Simulation summary

Compound & Space group & Case & Theory & Result & expt. \\
\hline
KSbTe2 & P4mm & - & B3LYP & calculated direct gap E$_{g}$,dir 1.071 eV & - \\
Ba$_{2}$AgAs & R-3m, #166 & - & B1WC & calculated direct gap E$_{g}$,dir 1.377 eV & - \\
SrMg2AsSb & P3m1 & - & DFT-HSE06 & calculated direct gap E$_{g}$,dir 1.600 eV & - \\
Mg$_{2}$Cd$_{2}$Hg$_{2}$TeS$_{5}$ & C2, #5 & - & HISS & calculated direct gap E$_{g}$,dir 2.026 eV & - \\
GaAlSb2 & C2/m & - & DFT-HSE06 & calculated direct gap E$_{g}$,dir 1.017 eV & - \\
CaCuTeF & P4/nmm, #129 & +1.5% equibiaxial strain in (001), other strain components zero & r²SCANh & calculated direct gap E$_{g}$,dir 2.709 eV; strain energy 3.869 meV per atom; average in-plane normal stress (+ tensile, − compressive) 2.117 GPa & - \\
Cu$_{2}$Lu$_{2}$STe$_{3}$ & C2, #5 & - & DFT-HSE06 & calculated direct gap E$_{g}$,dir 1.269 eV & - \\
Ba$_{2}$ZrSnO$_{6}$ & I4/m, #87 & - & DFT (LDA) & calculated direct gap E$_{g}$,dir 4.181 eV & BaZr0.5Sn0.5O3 (alloy, Pm-3m): band gap 4.2 eV (UV-vis diffuse reflectance at room temperature) \\
ScWN$_{3}$ & P2$_{1}$/m, #11 & - & DFT (LDA) & calculated direct gap E$_{g}$,dir 1.132 eV & - \\
In$_{2}$Ga$_{2}$PSb$_{3}$ & Cm, #8 & P = 4.5 GPa & DFT-HSE06 & calculated direct gap E$_{g}$,dir 1.085 eV & - \\
Sn3SSe5 & P3m1 & - & r²SCAN+rVV10 & calculated direct gap E$_{g}$,dir 1.210 eV & Sn3SSe5 (alloy, P-3m1): optical gap 1.41 eV (300 K, piezoreflectance) \\
Fe$_{2}$Al$_{3}$Ga & C2, #5 & +0.5% (001) biaxial strain & PBEsol+SOC & calculated direct gap E$_{g}$,dir 0.627 eV & - \\
GaAl$_{2}$PAs$_{2}$ & I-4m2, #119 & -2% axial strain in the [001] direction & DD-r²SCANH & calculated direct gap E$_{g}$,dir 2.169 eV & - \\
Sn$_{3}$Pb$_{3}$S$_{2}$Se$_{4}$ & C2, #5 & -0.5% (010) biaxial strain & DFT-HSE06 & calculated direct gap E$_{g}$,dir 0.294 eV & - \\
MgCd$_{3}$Hg$_{2}$Te$_{6}$ & P3m1, #156 & +2.4% axial strain in the [1-100] direction & TPSSh & calculated direct gap E$_{g}$,dir 0.736 eV & - \\
RbNa$_{2}$P & R-3m, #166 & cell parameters taken from RbNa$_{2}$As & DFT-HSE06 & calculated direct gap E$_{g}$,dir 0.704 eV & - \\